DFT results

Within r2SCAN+rVV10, monoclinic C2 Fe1 Y2 (No. 12) is found to have a largest atomic moment of 1.97 μB, a magnetisation of 0.00 T, a size of the spin polarisation at Fermi level of 0.00 % and a lead of parallel spins over the best other order of -139 meV per magnetic atom.

Within r2SCAN+rVV10, 2H-NbS2 (No. 194) is found to have a largest atomic moment of 0.44 μB, a magnetisation of 0.00 T and a lead of parallel spins over the best other order of -2 meV per magnetic atom.

monoclinic Mn1 Na2 O4 Si1 (No. 7) was studied in r2SCAN+U, where its largest atomic moment equals 4.04 μB, its magnetisation equals 0.00 T and its lead of parallel spins over the best other order equals -1 meV per magnetic atom.

orthorhombic Ge5 Rh3 U2 (No. 36) was studied in r2SCAN, where its largest atomic moment equals 2.26 μB, its magnetisation equals 0.01 T, its size of the spin polarisation at Fermi level equals 23 % and its lead of parallel spins over the best other order equals -14 meV per magnetic atom.

Ce2O3 (P-3m1) was studied in r2SCAN (remark: the magnetic order is undecided), where its largest atomic moment equals 0.90 μB, its magnetisation equals 0.00 T and its lead of parallel spins over the best other order equals -0.6 meV per magnetic atom.

tetragonal Sc3 Si2 (No. 127) was studied in r2SCAN (remark: the magnetic order is undecided), where its largest atomic moment equals 0.14 μB, its magnetisation equals 0.07 T, its size of the spin polarisation at Fermi level equals 9 % and its lead of parallel spins over the best other order equals 2 meV per magnetic atom.

monoclinic Ba3 Mo2 O8 (No. 5) was studied in r2SCAN+U, where its largest atomic moment equals 0.42 μB, its magnetisation equals 0.00 T and its lead of parallel spins over the best other order equals -1 meV per magnetic atom.

Within r2SCAN, tetragonal Cu16 Mo1 S32 Sn7 Zn8 (No. 82) (remark: the magnetic order is undecided) is found to have a largest atomic moment of 1.17 μB, a magnetisation of 0.02 T and a lead of parallel spins over the best other order of 0.0 meV per magnetic atom.

Within r2SCAN+U, monoclinic Mg3 O4 V1 (No. 13) is found to have a largest atomic moment of 2.20 μB, a magnetisation of 0.00 T and a lead of parallel spins over the best other order of -144 meV per magnetic atom.

Within r2SCANh, trigonal Cl14 Cs6 Mn3 (No. 143) (remark: the magnetic order is undecided) is found to have a largest atomic moment of 4.31 μB, a magnetisation of 0.17 T and a lead of parallel spins over the best other order of 0.0 meV per magnetic atom.

Within r2SCAN, orthorhombic Fe4 O5 (No. 63) (remark: the magnetic order is undecided) is found to have a largest atomic moment of 3.68 μB, a magnetisation of 0.58 T, a size of the spin polarisation at Fermi level of 24 % and a lead of parallel spins over the best other order of -96 meV per magnetic atom.

orthorhombic Ir1 Ni2 (No. 63) was studied in r2SCAN, where its largest atomic moment equals 0.82 μB, its magnetisation equals 0.66 T, its size of the spin polarisation at Fermi level equals 40 % and its lead of parallel spins over the best other order equals 5 meV per magnetic atom.

tetragonal B1 Mn5 Pd15 (No. 123) was studied in r2SCAN (remark: the magnetic order is undecided), where its largest atomic moment equals 4.29 μB, its magnetisation equals 0.90 T, its size of the spin polarisation at Fermi level equals 26 % and its lead of parallel spins over the best other order equals 1 meV per magnetic atom.

Within r2SCAN, tetragonal La1 Sb1 Zr1 (No. 129) (remark: the magnetic order is undecided) is found to have a largest atomic moment of 0.22 μB, a magnetisation of 0.09 T, a size of the spin polarisation at Fermi level of 3 % and a lead of parallel spins over the best other order of 2.4 meV per magnetic atom.

Within r2SCAN+rVV10, monoclinic Ag1 Br6 Gd1 Na2 (No. 5) (remark: the magnetic order is undecided) is found to have a largest atomic moment of 6.97 μB, a magnetisation of 0.28 T and a lead of parallel spins over the best other order of 0.0 meV per magnetic atom.

orthorhombic Fe1 N1 Zr3 (No. 63) was studied in r2SCAN, where its largest atomic moment equals 2.10 μB, its magnetisation equals 0.00 T, its size of the spin polarisation at Fermi level equals 0.00 % and its lead of parallel spins over the best other order equals -73 meV per magnetic atom.

Within HSE06, rhombohedral Cu1 Gd1 O3 (No. 167) is found to have a largest atomic moment of 6.87 μB and a magnetisation of 0.00 T.

Within r2SCAN, TiRu3O8 (Immm) (remark: the magnetic order is undecided) is found to have a largest atomic moment of 1.03 μB, a magnetisation of 0.00 T and a size of the spin polarisation at Fermi level of 0.00 %.

Within r2SCAN, Fe2GeO5 (P-1) is found to have a largest atomic moment of 3.89 μB, a magnetisation of 0.00 T and a lead of parallel spins over the best other order of -80 meV per magnetic atom.

Bi7MoSi8O28 (P1) was studied in r2SCAN (remark: the magnetic order is undecided), where its largest atomic moment equals 1.66 μB, its magnetisation equals 0.06 T and its lead of parallel spins over the best other order equals 0.0 meV per magnetic atom.

Experimentally, LaPr3Co8P8 (alloy, I4/mmm) has an ordered moment of 3.1 μB (for Pr, 4 K, powder neutron diffraction). Within r2SCAN, LaPr3Co8P8 (P4/mmm) (remark: 4f moments left out; the magnetic order is undecided) is found to have a largest atomic moment of 0.83 μB, a magnetisation of 0.24 T, a size of the spin polarisation at Fermi level of 11 % and a lead of parallel spins over the best other order of 0.0 meV per magnetic atom.

Within r2SCAN, tetragonal O7 V3 (No. 139) (remark: the magnetic order is undecided) is found to have a largest atomic moment of 0.82 μB, a magnetisation of 0.10 T, a size of the spin polarisation at Fermi level of 89 % and a lead of parallel spins over the best other order of 1 meV per magnetic atom.

Co7Ni3 (Amm2) was studied in r2SCAN, where its largest atomic moment equals 2.02 μB, its magnetisation equals 1.64 T, its size of the spin polarisation at Fermi level equals 65 % and its lead of parallel spins over the best other order equals 60 meV per magnetic atom.

monoclinic Ag8 Hg3 Pd1 Se16 Sn4 (No. 8) was studied in r2SCAN+rVV10, where its largest atomic moment equals 0.67 μB, its magnetisation equals 0.00 T and its lead of parallel spins over the best other order equals -5 meV per magnetic atom.